Computed values

[PBE] CGeSi14 (P-42m): bulk modulus = 95 GPa
[AM05] zirconia (Fm-3m): volume = 10.8 Å³ per atom; vs lab value: volume = 11.34 Å³/atom (diffraction)
[TASK] GaAl2As3 (I-4m2), -1% uniaxial strain along [001]: electron effective mass = 0.20 electron masses
[PBEsol] Co2 Fe1 Mn1 Ni4 (C2/m), -1.2% uniaxial strain parallel to [001]: longest distance from Mn to its first shell of neighbours = 2.469 Å, mean transverse strain = 0.336 %